Compound & Space group & System & Functional & Volume [Å³ per atom] & experimental value \\
\hline
B2 PdCu & Pm3̄m & - & PET-OMat-S (machine-learned potential) & 13.6 & volume 13.34 Å³/atom (diffraction) \\
CuAgPtNiAl4 & Pmmm & - & PBEsol & 13.6 & - \\
CsAlSe₂ & C2/c & - & SOGGA & 32.8 & - \\
Mg₆S₃Se₂Te & R3m & - & MACE-MPA-0 (machine-learned potential) & 26.4 & - \\
MnRhCoAl & P4̄3m & - & LDA & 12.0 & - \\
Al₂Ga₃N₃As₂ & C2 & -1.5% (001) biaxial strain & PBEsol & 14.4 & - \\
BaSrNi₂Sn₂ & Cm & +1.5% (001) biaxial strain & r2SCAN & 27.0 & - \\
SrIrRu & Imma & - & PBEsol & 18.5 & - \\